DFT results

## alpha-MgH<sub>2</sub> [P4<sub>2</sub>/mnm]
DFT-HSE06 results
theoretical min. direct gap: 5.814 eV

## ordered Mg<sub>0.25</sub>Cd<sub>0.75</sub>S<sub>0.5</sub>Se<sub>0.5</sub> [R3m], at 1.5 GPa
DFT-HSE06 results
theoretical min. direct gap: 1.877 eV

## 8H-ZnS [P63mc], at 3 GPa
DFT-HSE06 results
theoretical min. direct gap: 3.563 eV
experiment: ZnS (8H, P63mc) at ambient pressure: band gap 3.83 eV

## CaMg2Sb2O8 [P-3]
DFT-HSE06 results
theoretical min. direct gap: 4.244 eV
polycrystalline shear modulus in the Voigt-Reuss-Hill approximation: 22.77 GPa
Hill-averaged Young's modulus: 61.86 GPa
elastic tensor component C<sub>11</sub>: 127.0 GPa
elastic tensor component C<sub>12</sub>: 63.54 GPa
elastic tensor component C<sub>13</sub>: 43.22 GPa

## ordered FeAl<sub>1.5</sub>Ga<sub>0.5</sub> [C2], +1% biaxial strain in the (001) plane
PBEsol+SOC results
theoretical min. direct gap: 0.619 eV

## open-framework Si (Si24) [Cmcm], -0.8% uniaxial strain along [010]
DFT-HSE06 results
theoretical min. direct gap: 1.056 eV
E<sub>strain</sub>: 0.834 meV/atom
uniaxial tensile stress (negative in compression): -1.546 GPa
experiment: unstrained Si (Cmcm): smallest direct gap 1.51 eV (single crystal, optical absorption)

## Sr<sub>2</sub>Al<sub>2</sub>O<sub>5</sub> [C2/m]
SCAN results
theoretical min. direct gap: 4.729 eV

## β-V<sub>2</sub>O<sub>5</sub>, +2.4% uniaxial strain along [100]
HSE06+D3(BJ) results
theoretical min. direct gap: 3.441 eV
E<sub>strain</sub>: 2.618 meV/atom
uniaxial tensile stress (negative in compression): 2.816 GPa
experiment: unstrained V2O5 (Pmmn): smallest direct gap 2.3 eV (powder, diffuse reflectance)